DFT results

## Zn2SnGeN4 (Pc)
PET-MAD-S 1.6 (machine-learned potential) results
V/N: 12.4 A^3/atom

## BN (F-43m)
DFT (LDA) results
calculated lowest direct bandgap: 8.819 eV
lab value: BN (hexagonal (layered), P63/mmc): smallest direct gap 6.42 eV (film, 300 K, photocurrent excitation spectroscopy)

## Li6CdCl8 (Fm-3m)
SevenNet-0 (machine-learned potential) results
V/N: 18.8 A^3/atom

## BaPbHf2O6 (Pmm2)
DFT (r2SCAN) results
remark: doubtful: it includes the strain energy of another functional's geometry
enthalpy of formation: -3.28 eV per atom

## Ru2Nb3C2N3 (Amm2)
DFT (PBE) results
D_calc: 8.534 g/cm3
average nearest-neighbour interatomic distance: 2.195 Å
unit cell dimension a: 2.842 Å
unit cell dimension b: 2.930 Å
cell parameter along the c axis: 25.56 Å
average Ru-site bond length (6 nearest neighbors): 2.200 Å

## Ba2CaHf3O9 (Amm2), -2.4% uniaxial strain along [100]
DFT (PBE) results
V/N: 14.3 A^3/atom

## Lu2MnGeTe5 (P3m1)
DFT (PBEsol) results
remark: doubtful: the gap is so narrow that the bands may be inverted
directionally averaged hole effective mass (harmonic mean): 0.423 m_0

## HfNbSi4 (Amm2)
DFT (PBE) results
electronic density of states near the Fermi level (within about 0.2 eV): 0.466 states/eV per atom

## Mo3ReS8 (Imm2), at 2 GPa
revTPSS results
electronic density of states near the Fermi level (within about 0.4 eV): 0.238 states/eV per atom

## La2RuAlO6 (P4/mmm), at 8 GPa
DFT (PBEsol) results
electronic density of states near the Fermi level (within about 0.2 eV): 0.276 states/eV per atom

## MoNb2N3 (P-3m1)
DFT (PBE) results
enthalpy of formation: -0.67 eV per atom

## AlGaAs2 (Pmc2_1)
PBEsol+D3 results
total-energy difference E − E(ordered Cm): 0.624 meV atom⁻¹

## NiAs-type CuSn (P6_3/mmc)
DFT (PBE) results
remark: without LO-TO splitting
highest-frequency Γ mode without LO–TO splitting: 215 cm^-1

## SrCaS2 (P4/mmm)
rVV10 results
K_0: 56 GPa

## Cd3Hg2Se5 (I-4m2), (110) in-plane biaxial strain of -1.2%
DFT (PBEsol) results
unit cell dimension a: 4.349 Å
cell parameter along the c axis: 30.01 Å
D_calc: 6.633 g/cm3
average nearest-neighbour interatomic distance: 2.638 Å
d_min(Se–first shell): 2.634 Å
distance from selenium to the furthest atom in its first coordination sphere: 2.654 Å

## WNbP2Br2 (P-6m2)
DFT (LDA) results
electronic density of states near the Fermi level (within about 0.2 eV): 0.712 states/eV per atom

## Cu3Fe2CoO6 (C2/m)
DFT (r2SCAN) results
total magnetic moment per atom: 1.10 μB per atom

## Li6SiWS8 (P-42m)
DFT (PBE) results
unit cell dimension a: 6.055 Å
cell parameter along the c axis: 11.93 Å
D_calc: 1.936 g/cm3
average nearest-neighbour interatomic distance: 2.279 Å

## In6WO12 (R-3)
DFT (PBE) results
remark: doubtful: it includes the strain energy of another functional's geometry
enthalpy of formation: -1.66 eV per atom

## TiTaC2 (R3m)
PET-MAD-S 1.6 (machine-learned potential) results
V/N: 13.6 A^3/atom

## CdZnO2 (P4mm), at the lattice parameters of SnZnO2
r2SCAN+rVV10 results
remark: doubtful
average Cd-site bond length (4 nearest neighbors): 2.195 Å

## Fe3Co2Ni (Cmmm), (010) in-plane biaxial strain of -0.75%
MACE-MPA-0 (machine-learned potential) results
E_strain: 1.612 meV atom⁻¹
average of the two in-plane principal stresses (tension taken as positive): -2.984 GPa

## TaNbB2 (R-3m)
vdW-DF-cx results
electronic density of states near the Fermi level (within about 0.2 eV): 0.200 states/eV per atom
mean magnitude of the group velocity on the Fermi surface: 5.999 10⁵ m/s

## B2 CoFe (Pm-3m), (001) in-plane biaxial strain of +2%
DFT (PBEsol) results
total magnetic moment per atom: 2.25 μB per atom
lab value: unstrained CoFe (ordered CsCl type, Pm-3m): saturation moment per atom 2.5 μB (298 K, atomically ordered, approximate value)

## barium iron niobate (Amm2), AFM stacking of FM (100) layers
DFT (PBEsol) results
electronic density of states near the Fermi level (within about 0.4 eV): 0.197 states/eV per atom
highest spin magnetic moment among all atomic sites: 3.568 μB

## zirconium nitride (P6_3/mmc)
WC results
calculated band gap: 0.00 eV
lab value: ZrN (NaCl type, Fm-3m): band gap 0 eV (a metal, no gap)

## fluorite-type lutetium dihydride (Fm-3m), (110) in-plane biaxial strain of +1.5%
DFT (PBEsol) results
electronic density of states near the Fermi level (within about 0.2 eV): 0.195 states/eV per atom
mean magnitude of the group velocity on the Fermi surface: 7.138 10⁵ m/s
E_strain: 2.970 meV atom⁻¹
average of the two in-plane principal stresses (tension taken as positive): 3.062 GPa

## Zn2NCl (P3m1), +2% (0001) biaxial strain, out-of-plane dimension fixed
PBEsol0 results
calculated lowest direct bandgap: 1.652 eV
lab value: unstrained Zn2NCl (Pna21): band gap 3.21 eV

## titanium dioxide (Pnma), [100], [010] shear strain component = +1.5%
DFT (r2SCAN) results
static k value: 12.6
lab value: unstrained TiO2 (rutile, P42/mnm): static permittivity 96 (293 K, at 3 GHz)

## Fe2Pd3Ag3 (P4mm)
DFT (PBE) results
calculated band gap: 0.00 eV

## yttrium platinum bismuthide (F-43m), +0.8% strain applied along the [001] axis
PW91 results
calculated band gap: 0.00 eV

## vacancy-ordered double perovskite rubidium hexabromostannate
SevenNet-0 (machine-learned potential) results
V/N: 36.7 A^3/atom